Simulation summary

Task: estimate the DFT (PBEsol) result for Ca2NiH4 (space group Cmmm, #65).
Answer: density 2.837 g/cm³, mean distance to the nearest neighbour 1.824 Å, lattice constant a 6.848 Å, lattice constant b 7.004 Å, lattice constant c 6.975 Å and mean distance from the Ca site to its 8 nearest neighbours 2.454 Å

Task: estimate the DFT (PBEsol) result for RhAl5 (space group Amm2, #38).
Answer: density 4.358 g/cm³, mean distance to the nearest neighbour 2.663 Å, lattice constant a 4.437 Å, lattice constant b 2.958 Å, lattice constant c 13.81 Å and mean distance from the Rh site to its 12 nearest neighbours 2.748 Å

Experimentally, Sc2Al (P63/mmc) has a = 4.888, c = 6.166 Å (Ni2In type, powder, X-ray diffraction).
Q: What does DFT (PBE) give for Sc2Al (space group P63/mmc, #194)?
A: The density is 3.043 g/cm³, the mean distance to the nearest neighbour is 2.909 Å, the lattice constant a is 4.893 Å, the lattice constant c is 6.153 Å and the mean distance from the Al site to its 11 nearest neighbours is 3.084 Å.

In experiments on FeCl2 (lawrencite, R-3m), the density is 3.212 g/cm³ (298 K, X-ray diffraction).
Task: estimate the DFT (PBE) result for FeCl2 (space group P42/mnm, #136) (remark: not the ground state).
Answer: density 3.344 g/cm³, mean distance to the nearest neighbour 2.439 Å, lattice constant a 5.939 Å, lattice constant c 3.569 Å and mean distance from the Cl site to its 3 nearest neighbours 2.472 Å

Task: estimate the DFT (r2SCAN) result for Al5InAsSb5 (space group Cm).
Answer: density 4.426 g/cm³, mean distance to the nearest neighbour 2.621 Å, lattice constant a 18.96 Å, lattice constant b 4.353 Å, lattice constant c 8.720 Å and β of the conventional cell 103.3 °

In experiments on Lu2Sn2O7 (Fd-3m), a = 10.292 Å (experimental value quoted from Denisova et al.).
Q: What does DFT (PBEsol) give for pyrochlore Lu2Sn2O7?
A: The density is 8.527 g/cm³, the mean distance to the nearest neighbour is 2.099 Å, the lattice constant a is 10.29 Å and the mean distance from the Sn site to its 6 nearest neighbours is 2.050 Å.

In the lab, K (cubic, Im-3m) shows a density of 0.86 g/cm³ (293 K).
Task: estimate the DFT (PBEsol) result for K (space group Fm-3m, #225).
Answer: density 0.914 g/cm³

Measurements on HgTe (F-43m) find a density of 8.17 g/cm³.
Q: What does DFT (PBE) give for cubic HgTe (space group F-43m, #216) (remark: doubtful)?
A: The density is 7.392 g/cm³.